TmYAg2 (Fm-3m), -0.75% (111) biaxial strain by PBE -> average DOS within approximately ±0.2 eV of the Fermi level 2.350 states/eV per atom, mean Fermi velocity ⟨v_F⟩ 1.587 10⁵ m/s, near-E_F spin polarization -72.79 %, highest spin moment of any atom 1.328 μB, elastic strain energy 0.998 meV/atom, average in-plane stress (tensile positive) -0.829 GPa
DyPtBi (F-43m), -0.5% biaxial strain in the (001) plane by PBE (remark: doubtful: the cells may be in different spin or electronic states, so their differences needn't come from the stated change) -> average DOS within approximately ±0.2 eV of the Fermi level 2.099 states/eV per atom, mean Fermi velocity ⟨v_F⟩ 0.770 10⁵ m/s, near-E_F spin polarization -88.91 %, highest spin moment of any atom 4.719 μB, elastic strain energy -33.07 meV/atom, average in-plane stress (tensile positive) -0.623 GPa
Zr3Ga2 (P4/mbm) by PBE -> average DOS within approximately ±0.2 eV of the Fermi level 1.043 states/eV per atom
CsCl-type RuAl, -3% (001) biaxial strain by PBE -> average DOS within approximately ±0.2 eV of the Fermi level 0.756 states/eV per atom, mean Fermi velocity ⟨v_F⟩ 5.668 10⁵ m/s, elastic strain energy 26.47 meV/atom, average in-plane stress (tensile positive) -10.68 GPa
C15 ScIr2 (Fd-3m), +1.6% biaxial strain in the (110) plane by PBE -> average DOS within approximately ±0.2 eV of the Fermi level 0.696 states/eV per atom, elastic strain energy 10.12 meV/atom, average in-plane stress (tensile positive) 5.825 GPa
Zn4Bi2S (P4/mmm) by PBE -> average DOS within approximately ±0.2 eV of the Fermi level 0.391 states/eV per atom
Au2Ag3In3 (Pmm2), -1.5% uniaxial strain along [100] by PBEsol -> average DOS within approximately ±0.2 eV of the Fermi level 0.266 states/eV per atom, uniaxial stress (tension positive) -1.000 GPa
WMoC (R3m) by r2SCAN -> average DOS within approximately ±0.2 eV of the Fermi level 0.458 states/eV per atom, mean Fermi velocity ⟨v_F⟩ 6.081 10⁵ m/s
PrFe2GaBi (I4mm), constrained to the PrFe2GaSb lattice by LDA (remark: doubtful) -> average DOS within approximately ±0.2 eV of the Fermi level 1.032 states/eV per atom
TaSiC2 (P6_3mc) by PBE -> average DOS within approximately ±0.2 eV of the Fermi level 0.335 states/eV per atom
Pt2Ni2SiGe3 (Pm), +3% (001) biaxial strain by r2SCAN+rVV10 -> average DOS within approximately ±0.2 eV of the Fermi level 0.284 states/eV per atom
Ba2BiTaO6 (P4/mmm) by PW91 -> average DOS within approximately ±0.2 eV of the Fermi level 0.093 states/eV per atom
TiMoGe2 (P-6m2), +1.6% (0001) biaxial strain by LDA -> average DOS within approximately ±0.2 eV of the Fermi level 0.637 states/eV per atom, mean Fermi velocity ⟨v_F⟩ 3.519 10⁵ m/s, elastic strain energy 4.045 meV/atom, average in-plane stress (tensile positive) 2.322 GPa
orthorhombic NiGe, +3% (001) biaxial strain by RPBE+SOC -> average DOS within approximately ±0.2 eV of the Fermi level 0.277 states/eV per atom
MgTiCo6C2 (P4/mmm), uniaxial strain ∥ [100]: -2% by PBE (remark: doubtful: the average over energy may be far from the value at the Fermi level itself, and can even change the other way) -> average DOS within approximately ±0.2 eV of the Fermi level 0.446 states/eV per atom
CoNi2Si6 (I4/mmm), at 4.5 GPa by PBE -> average DOS within approximately ±0.2 eV of the Fermi level 0.137 states/eV per atom
ordered Ti0.5Zr0.5N (P-6m2), +3% equibiaxial strain in (10-10), other strain components zero by PBE -> average DOS within approximately ±0.2 eV of the Fermi level 0.337 states/eV per atom, mean Fermi velocity ⟨v_F⟩ 4.621 10⁵ m/s, elastic strain energy 36.04 meV/atom, average in-plane stress (tensile positive) 16.05 GPa
HfN (P6_3/mmc) by MS2 -> average DOS within approximately ±0.2 eV of the Fermi level 0.252 states/eV per atom
rock-salt ZrN (Fm-3m) by PBEsol -> average DOS within approximately ±0.2 eV of the Fermi level 0.330 states/eV per atom, mean Fermi velocity ⟨v_F⟩ 10.26 10⁵ m/s, shear modulus (VRH average) 163.6 GPa, aggregate Young's modulus Y (VRH) 408.3 GPa, single-crystal elastic constant C11 588.4 GPa, single-crystal elastic constant C12 110.8 GPa; vs measured: shear modulus 157 GPa (cubic rocksalt), Young's modulus 510 GPa (fcc), C11 471 GPa (295 K, neutron scattering), C12 88 GPa (295 K, neutron scattering)
TaSnTe4, sheet, +3% biaxial strain in its plane by RPBE+SOC -> average DOS within approximately ±0.2 eV of the Fermi level 0.371 states/eV per atom
SrZrNi4P4 (C2/m), -1.5% equibiaxial strain in (100), other strain components zero by optB88-vdW -> average DOS within approximately ±0.2 eV of the Fermi level 0.312 states/eV per atom
ordered Zr0.25Ti0.75N (Pm-3m) by vdW-DF-C09 -> average DOS within approximately ±0.2 eV of the Fermi level 0.413 states/eV per atom
PbTiN2 (R-3m) by PBEsol -> average DOS within approximately ±0.2 eV of the Fermi level 0.162 states/eV per atom, mean Fermi velocity ⟨v_F⟩ 3.055 10⁵ m/s
L12 YPt3 (Pm-3m) by r2SCAN (remark: doubtful) -> average DOS within approximately ±0.2 eV of the Fermi level 0.643 states/eV per atom, mean Fermi velocity ⟨v_F⟩ 4.306 10⁵ m/s